Simulation summary

r²SCAN predicts that lacunar spinel Ta₄GaSe₈(001) (15.5 Å slab) has an E_vac − E_F of 4.7 eV.

GGA-PBEsol gives oxygen-site fluorine (next to 4 Y) in YLaO₃ (space group P3̄m1) (F doping level: 16.7%) an a-axis length of 3.750 angstrom, a cell length c of 12.12 angstrom, an average bond length at the dopant site (4 nearest neighbors) of 2.305 angstrom and an atomic volume change ΔΩ/Ω_0 of 0.986 %.

GGA-PBE predicts that rock-salt YN(110) (3.5 Å slab) has a valence band maximum below the vacuum level of 2.7 eV.

MACE-MPA-0 (machine-learned potential) gives Nb₃TaN₄O₄ (space group Cm) a polycrystalline shear modulus in the Voigt-Reuss-Hill approximation of 56.92 GPa, a VRH Young's modulus of 155.4 GPa, a largest normal-mode wavenumber at the simulation cell's Brillouin-zone center of 880.4 cm⁻¹, a mixing energy relative to TaNO and NbNO in the C2/m structure of -2.495 meV/atom, a Poisson's ratio (Hill) of 0.365 and a polycrystalline longitudinal elastic wave velocity v_l of 6.852 km/s.

GGA-PBE gives zinc-blende InAs (space group F-43m) an a-axis length of 6.188 angstrom. When it is measured, a = 6.058 Å (298 K).

PBE+D3 predicts that selenium-site phosphorus in BiSbSeTe₂ (space group R3m) (1 out of 7) has a substitution energy of 1.5 eV.

GGA-PBEsol gives SrHBr(100) (space group P4/nmm) (12.5 Å slab) a valence band maximum below the vacuum level of 5.1 eV.

r2SCAN+D3(BJ) predicts that a neutral vacancy on the tin sublattice (site 1 of 2) in Sn₃PbO₈ (space group Cmmm) (24 atoms per supercell) has a calculated energy of the lowest unoccupied state relative to the highest occupied state of 0.021 eV.

r²SCAN predicts that Sc₃GaBAl₃N₈ (space group Pm) has a harmonic mean of the directional hole effective masses of 1.521 m₀.

LAK gives BiSb(112̄0) (space group R3m) (11.2 Å slab) (remark: doubtful: it includes the strain energy of another functional's geometry) an E_surf of 0.4 J/m2.

GGA-PBEsol gives ScBi3O4S2 (space group Amm2) a ΔH_f of -1.5 eV per atom.

SevenNet-0 (machine-learned potential) predicts that a neutral vacancy on the beryllium sublattice (6-fold site) in ScBe₅ (space group P6/mmm) (Sc-rich limit, 36-atom supercell) has an E_f of 0.9 eV.

GGA-PBE gives NiCoB (space group Ima2) a magnetic moment of 0.2 Bohr magnetons per atom.

r²SCAN gives Zr₂SO₃ (space group Pmn2₁) a volume of 12 Å3/atom.

r²SCAN predicts that neutral hydrogen in an interstitial position in TiZrPb₂O₆ (space group Pm) (30 atoms per supercell) has a greatest distance moved by any host atom of 0.270 angstrom.

PBE0@PBE predicts that ordered In₀.₅Ga₁.₅O₃ (space group Cm) has a calculated maximum bandgap in the neighbourhood of the Fermi energy of 4.033 eV and a calculated energy of the lowest unoccupied state relative to the highest occupied state of 4.033 eV. Experiment gives In0.5Ga1.5O3 (alloy) a band gap of 4.55 eV (film).

GGA-PBE predicts that the (100) surface of Si5C (space group Imm2) (5.3 Å film) has an E_vac − E_F of 5.1 eV.

SevenNet-0 (machine-learned potential) predicts that a neutral K vacancy (8-fold site) in K2PO3F (space group Pnma) (28-atom cell, from the pure elements) has an E_f of 4.0 eV.

r²SCAN gives the (11-20) surface of AlH3 (space group R-3c) (4.4 Å film) a valence band maximum below the vacuum level of 6.8 eV.

HSE06@PBE predicts that a neutral Se vacancy (next to 2 Bi and 4 Sb) in a sheet of BiSb3Se2Te4 (20-atom cell) has a valence band maximum below the vacuum level of 4.5 eV.

HSE06 gives a sheet of MgSn4GeO6 (remark: doubtful) a valence band maximum below the vacuum level of 5.9 eV.

GGA-PBE predicts that an atomically thin sheet of 1T-HfS₂ (space group P3̄m1) (1L) has a calculated bandgap of 1.3 eV. As measured, bulk HfS2 (1T octahedral layered, P-3m1) has a band gap of 1.96 eV.

r²SCAN gives CeTh₂O₆(001) (space group Immm) (11.7 Å slab) a valence band maximum below the vacuum level of 4.7 eV.

GGA-PBE predicts that BaFe2PAs (space group I4mm) has an a-axis length of 3.888 angstrom, a cell length c of 12.56 angstrom, a D_calc of 6.209 g/cm3, an average distance from each atom to its closest neighbor of 2.463 angstrom and a closest atom–atom distance of 2.201 angstrom.

MACE-MPA-0+D3(BJ) (machine-learned potential) predicts that Zr₃HfP₄I₄ (space group P3m1) has a polycrystalline shear modulus in the Voigt-Reuss-Hill approximation of 15.39 GPa, a VRH Young's modulus of 38.45 GPa, an elastic tensor component C11 of 99.39 GPa, an elastic tensor component C12 of 27.71 GPa, an elastic tensor component C13 of 5.76 GPa and an elastic tensor component C33 of 21.23 GPa.

LDA gives a sheet of HfNCl (space group Pmmn) (1 layer) a valence band maximum below the vacuum level of 6.4 eV.

GGA-PBEsol gives InAlSc₄N₆(010) (space group Cmmm) (20.2 Å slab) a valence band maximum below the vacuum level of 3.9 eV.

GGA-PBEsol gives TiO₂(001) (space group Pnma) (4.5 Å slab) a calculated direct band gap of 2.213 eV. As measured, bulk TiO2 (anatase, I41/amd) has a smallest direct gap of 3.5 eV.

LAK gives CrRbKF₆ (space group F4̄3m) a volume of 15 Å3/atom.

GGA-PBEsol predicts that the (001) surface of chlorargyrite (AgCl) (14.0 Å slab) has a CBM depth below vacuum of 4.3 eV. In the lab, AgCl (Fm-3m) shows an electron affinity of 3 eV.

GGA-PBE predicts that Mn₂BaAs₂ (space group I4/mmm) (remark: doubtful: the average over energy may be far from the value at the Fermi level itself, and can even change the other way) has a D(E) averaged from about 0.4 eV below to about 0.4 eV above E_F of 0.280 states/eV per atom.

LDA gives AlGaO₃ (space group R3̄) (remark: doubtful: it includes the strain energy of another functional's geometry) a ΔH_f of -2.8 eV per atom.